Within DFT-LDA, Al<sub>3</sub>Mo<sub>2</sub> [I4/mmm, tetragonal] (pressurized to 1.5 GPa) is found to have a density of states within about 0.2 eV of the Fermi level of 0.527 states/eV per atom.
CdCuSe<sub>4</sub>Ti [I-4, tetragonal] was studied in DFT (PBEsol), where its density of states within about 0.2 eV of the Fermi level equals 0.658 states/eV per atom.
Within DFT-LDA, AlB<sub>4</sub>Cr<sub>2</sub>V [Pmmm, orthorhombic] is found to have a density of states within about 0.2 eV of the Fermi level of 0.374 states/eV per atom.
Within HSE06 hybrid DFT, Cd2Ga2O5 [R3m] is found to have a density of 6.485 g/cm³, a mean distance to the nearest neighbour of 2.038 Å, a lattice constant a of 3.291 Å, a lattice constant c of 36.39 Å and a mean distance from the Ga site to its first shell of neighbours of 2.028 Å.
Within rSCAN, TiReFe4 [F-43m] (remark: doubtful: it includes the strain energy of another functional's geometry) is found to have a formation energy of -0.04 eV per atom.
ScGa2AlN4 [I-4] was studied in HSE06 hybrid DFT, where its computed band gap equals 4.29 eV.
Within DFT (PBEsol), NbTa8 [I4/mmm] is found to have a volume of 17.7 Å³ per atom.
TaPt6Ga [P4/mmm] was studied in HSE06 hybrid DFT, where its computed band gap equals 0.00 eV.
Co<sub>2</sub>Ni<sub>2</sub>PdPt<sub>5</sub> [P2/m, monoclinic] (+2% uniaxial strain parallel to [100]) was studied in r2SCAN+rVV10, where its density of states within about 0.2 eV of the Fermi level equals 0.835 states/eV per atom, its spin polarisation near the Fermi level equals -50.98 %, its largest spin moment on one atom equals 2.220 μB, its energy relative to the unstrained cell equals 4.452 meV/atom and its uniaxial stress, positive in tension equals 5.197 GPa.
Bi<sub>5</sub>InZr<sub>3</sub> [P6/mmm, hexagonal] was studied in rMS-RPBEl, where its computed band gap equals 0.00 eV.
MoAg [Pmma] was studied in DFT (PBEsol), where its computed band gap equals 0.00 eV.
Within r2SCAN meta-GGA, AgAl<sub>2</sub>LiO<sub>4</sub> [P-6m2, hexagonal] is found to have a formation energy of -2.51 eV per atom.
Within r2SCAN meta-GGA, Co<sub>2</sub>PdSi<sub>2</sub> [P4/mbm, tetragonal] ((100) biaxial strain, ε<sub>∥</sub> = +2.4%, ε<sub>⊥</sub> = 0) is found to have a density of states within about 0.2 eV of the Fermi level of 0.543 states/eV per atom, an energy relative to the unstrained cell of 20.12 meV/atom and a mean in-plane stress, positive in tension of 11.03 GPa.
Nb8Ti [I4/mmm] was studied in r2SCAN meta-GGA, where its volume equals 17.9 Å³ per atom.
Within DFT (PBEsol), Fe<sub>2</sub>Ni<sub>5</sub>Pd [Pbam, orthorhombic] ((001) in-plane biaxial strain of -1%) is found to have a longest distance from Fe to its first shell of neighbours of 2.577 Å and a strain normal to the (001) plane of 1.212 %.
BiBr<sub>2</sub>I [C2/m, monoclinic] was studied in MACE-MPA-0+D3(BJ) (machine-learned potential), where its bulk modulus equals 9 GPa.
Al<sub>2</sub>Cu [I4/mmm, tetragonal] was studied in r2SCAN meta-GGA, where its bulk modulus equals 111 GPa. In experiments on Al2Cu (I4/mcm), the bulk modulus is 117 GPa (powder, equation of state fit).
Within DFT-LDA, CrRh2Ni9 [P4/mmm] (remark: doubtful) is found to have an elastic constant C44 of 153.8 GPa, a magnetocrystalline anisotropy (positive for an easy axis) of 0.010 meV/atom, a magnetocrystalline anisotropy per volume (positive for an easy axis) of 0.156 MJ/m³, an orbital moment of the most magnetic element of 0.005 μB, a Poisson's ratio (Hill average) of 0.314 and a longitudinal speed of sound in a polycrystal of 6.396 km/s.
Within RPA@r2SCAN, CdGe3C2 [P3m1] is found to have a formation energy of 0.88 eV per atom.
An atomically thin sheet of Ga<sub>2</sub>SSe was studied in r2SCAN meta-GGA (remark: doubtful), where its ionization energy equals 6.14 eV.
Within PET-OMAD-S (machine-learned potential), Sc2In2BN5 [R3m] is found to have a lowest optical phonon at the zone centre (negative if imaginary) of -549.3 cm⁻¹.
C2N2Se [Pbca] (on the lattice of C2N2S) was studied in rVV10, where its hole mass (harmonic mean over directions) equals 1.734 m_e.
BaBrSbSr [R3m, rhombohedral] (using the BaSrSbI cell parameters) was studied in DFT (PBEsol), where its shear modulus (Hill average) equals 6.77 GPa, its Young's modulus (Hill average) equals 17.85 GPa, its elastic constant C11 equals 33.65 GPa, its elastic constant C12 equals 14.07 GPa and its elastic constant C13 equals 8.27 GPa.
PbAgAsS4 [I-4] was studied in DFT (PBEsol), where its formation energy equals -0.11 eV per atom.
Within HSE06 hybrid DFT, BBe<sub>2</sub>HO<sub>3</sub> [R-3c, rhombohedral] ((0001) in-plane biaxial strain of -1.5%) is found to have a computed smallest direct gap of 7.832 eV, a hole mass (harmonic mean over directions) of 1.417 m_e, an energy relative to the unstrained cell of 6.129 meV/atom and a mean in-plane stress, positive in tension of -6.762 GPa.
Within r2SCAN meta-GGA, Ga<sub>2</sub>NiRu<sub>3</sub> [P-3m1, trigonal] is found to have a volume of 13.0 Å³ per atom.
Within BLYP, InMgPbSn [P4mm, tetragonal] is found to have a volume of 30.3 Å³ per atom.
MgAl2Se4 [Ima2] (Ima2 order) was studied in DFT-LDA (remark: doubtful: it includes the strain energy of another functional's geometry), where its energy relative to the P-42m order equals 27.27 meV/atom.
Cl<sub>3</sub>Pu [P6<sub>3</sub>/m, hexagonal] was studied in DFT (PBEsol) (remark: doubtful), where its density of states within about 0.2 eV of the Fermi level equals 2.176 states/eV per atom and its spin polarisation near the Fermi level equals 100 %.
As<sub>6</sub>In<sub>7</sub>N [R3m, rhombohedral] ((0001) in-plane biaxial strain of +0.8%) was studied in DFT (PBEsol), where its volume equals 26.6 Å³ per atom.
Within LC-ωPBE, As<sub>3</sub>PSi<sub>2</sub>Zn<sub>2</sub> [C2, monoclinic] is found to have a computed smallest direct gap of 5.943 eV.
CoNb2O6 [C2/m] was studied in r2SCAN meta-GGA (remark: doubtful: the run may have ended in a false, metastable or unconverged electronic or spin state), where its computed band gap equals 1.24 eV.